Simulation summary

NbFeNi (space group Pma2) by SOGGA => magnetic moment 0.25 μB/atom
ordered Ba₀.₅Sr₀.₂₅Ca₀.₂₅Se₀.₇₅S₀.₂₅ (space group P1) by r²SCAN => formation energy -2.35 eV/atom
ReTe₂Cl₁₂ (space group P1̄), uniaxial strain ∥ [001]: +2.4%, transverse dimensions constant by B1WC => magnetic moment 0.20 μB/atom
ScRuNiGe2 (space group I-4m2) by r²SCAN (remark: doubtful: it includes the strain energy of another functional's geometry) => formation energy -0.58 eV/atom
C₁₆H₁₆N₂S₄ (space group P1̄) by HISS => calculated smallest direct gap 3.354 eV
Pb₃HgTe₄ (space group C2/c), P1 ordering, 42% unlike pairs by GFN1-xTB (tight binding) => shear modulus (Hill average) 40.88 GPa, Young's modulus (Hill average) 105.8 GPa, highest zone-centre vibration of the computed cell 156.3 cm⁻¹, energy relative to the C2/m order -1.227 meV/atom, Poisson's ratio (Hill average) 0.294, longitudinal speed of sound in a polycrystal 3.865 km/s
Au₆Mn₅ (space group Immm), under 8 GPa by r²SCAN => density of states within about 0.4 eV of the Fermi level 0.401 states/eV per atom, spin polarisation near the Fermi level 2.11 %, largest spin moment on one atom 4.019 μB
CH4N2Se (space group P21212) by r²SCAN+D3(BJ) => electron effective mass 1.21 m_e
LaZn₃Al (space group I4mm) by WC => formation energy -0.35 eV/atom
Ta₅Rh (space group Cmmm), +2% [100] uniaxial strain by r²SCAN => volume 17.3 Å³/atom
Pd₂Cu₅ (space group C2/c) by r²SCAN => formation energy -0.08 eV/atom
Zr₂MnFeIr₂Al₂ (space group P4̄m2) by r²SCAN+rVV10 (remark: doubtful) => volume 15.5 Å³/atom
TiN (space group P6₃/mmc) by SCAN+rVV10 => volume 9.8 Å³/atom [experiment: TiN (Fm-3m): volume 9.49 Å³/atom (diffraction)]
MnCo₂Sn (space group Fm3̄m), +2% [110] uniaxial strain by r²SCAN => magnetic moment 1.31 μB/atom [experiment: unstrained MnCo2Sn (Fm-3m): saturation moment per atom 1.225 μB (polycrystal, 4.2 K, magnetisation at 70 kOe)]
ordered Mg₀.₇₅Cd₀.₂₅O (space group Pmmm) by GGA-PBEsol => volume 10.4 Å³/atom
C₂H₈ClNOGe (space group P1̄), keeping the C₂H₈ClNOSi lattice by r²SCAN+D3(BJ) => calculated smallest direct gap 4.685 eV